Computed values

Within vdW-DF-cx, GeSnO2 (space group P4mm, No. 99) is found to have a formation energy of -1.3 eV per atom. Ba8NBi4F (space group C2/m, No. 12) was studied in AM05, where its formation energy equals -1.3 eV per atom. Within MACE-MPA-0 (machine-learned potential), ScGaO3 (space group P63/mmc, No. 194) (uniaxial strain ∥ [0001]: -2%) is found to have a volume of 11 Å³ per atom. Within rVV10, Pb2ZrTiO6 (space group P4mm, No. 99) is found to have a calculated band gap of 2.4 eV. Within DFT-PBEsol, RhRu4 (space group R-3m, No. 166) (keeping the RhCo4 lattice) (remark: doubtful) is found to have a density of states within about 0.2 eV of the Fermi level of 0.826 states/eV per atom. Within DFT-PBE, a 2D slab of PbI2 is found to have an ionization energy of 6.5 eV. BaSrHfZrO6 (space group Pmmm, No. 47) (uniaxial strain ∥ [001]: +1%) was studied in DFT-PBEsol, where its volume equals 14 Å³ per atom. Within DFT-PBE, NiSe (space group P63/mmc) (on the lattice of NiS) is found to have a magnetic moment of 0.0 μB per atom. AgO4I (space group I-42m, No. 121) (ε_biax = +1% in the (001) plane) was studied in vdW-DF, where its volume equals 18 Å³ per atom. In the lab, unstrained AgO4I (I41/a) shows a volume of 14.51 Å³/atom (diffraction). A 2D slab of ZrSnSe3Te (isotropic in-plane strain of +1.5%) was studied in PBE+SOC (remark: doubtful), where its work function equals 5.4 eV. Within DFT-PBE, CdO (space group F-43m) (+2% biaxial strain in the (110) plane, other dimensions held) is found to have an energy relative to the unstrained cell of 7.852 meV/atom and a mean in-plane stress, positive in tension of 3.696 GPa. Within PW91, Cs4RuPtF12 (space group P-3m1, No. 164) is found to have a calculated band gap of 0.0 eV. Within DFT-PBE, Pt2PdNiGe4 (space group Pm) is found to have a shortest distance from Ge to its first shell of neighbours of 2.438 Å and a longest distance from Ge to its first shell of neighbours of 2.942 Å. W3MoO12 (space group Amm2, No. 38) was studied in DFT (r2SCAN), where its lattice constant a equals 5.311 Å, its lattice constant b equals 10.62 Å, its lattice constant c equals 7.964 Å, its density equals 6.206 g/cm³, its mean distance to the nearest neighbour equals 1.820 Å and its shortest distance from O to its first shell of neighbours equals 1.720 Å. InGa3Sb4 (space group Pmm2, No. 25) was studied in PET-OMAD-S (machine-learned potential), where its shear modulus (Hill average) equals 24.17 GPa, its Young's modulus (Hill average) equals 61.83 GPa, its Poisson's ratio (Hill average) equals 0.279, its Vickers hardness (empirical estimate) equals 3.650 GPa, its longitudinal speed of sound in a polycrystal equals 3.746 km/s and its transverse speed of sound in a polycrystal equals 2.074 km/s. Within Stillinger-Weber (force field), Cd10SSe9 (space group Cm, No. 8) is found to have a lowest optical phonon at the zone centre (negative if imaginary) of 41.75 cm⁻¹. Within DFT-PBE, SnSi7C8 (space group Pm, No. 6) (ε_biax = +0.75% in the (001) plane) is found to have a longest distance from Sn to its first shell of neighbours of 2.141 Å and a strain normal to the (001) plane of -0.167 %. HgZn4S3Se2 (space group Cm, No. 8) (ε_biax = -1% in the (0001) plane) was studied in WC, where its volume equals 22 Å³ per atom. Within DFT (r2SCAN), HfW2MoN4 (space group P-3m1) (-1.5% biaxial strain in the (10-10) plane) is found to have a lattice constant c of 11.42 Å, a density of 14.12 g/cm³, a mean distance to the nearest neighbour of 2.182 Å, a shortest distance from Hf to its first shell of neighbours of 2.238 Å, a longest distance from Hf to its first shell of neighbours of 2.245 Å and a strain normal to the (10-10) plane of 1.240 %. Zr2Ti4NbN7 (space group R-3m, No. 166) (P = 3 GPa) was studied in DFT-PBE, where its lattice constant a equals 3.084 Å, its lattice constant c equals 52.92 Å, its density equals 6.454 g/cm³, its mean distance to the nearest neighbour equals 2.170 Å, its shortest distance from Zr to its first shell of neighbours equals 2.240 Å and its longest distance from Zr to its first shell of neighbours equals 2.250 Å. Within DFT-PBE, Al4As3Sb (space group Cm) (+0.5% biaxial strain in the (010) plane) is found to have a volume of 25 Å³ per atom. Ga3PAs2 (space group P3m1, No. 156) was studied in GW (G₀W₀@PBE), where its calculated band gap equals 1.6 eV. K2SnGeCl6 (space group Pm, No. 6) (+1.5% equibiaxial strain in (100), other strain components zero) was studied in HSE06@PBE, where its calculated band gap equals 3.9 eV. Within DFT-PBE, wurtzite CuI (space group P63mc) is found to have a lowest optical phonon at the zone centre (negative if imaginary) of 35.95 cm⁻¹.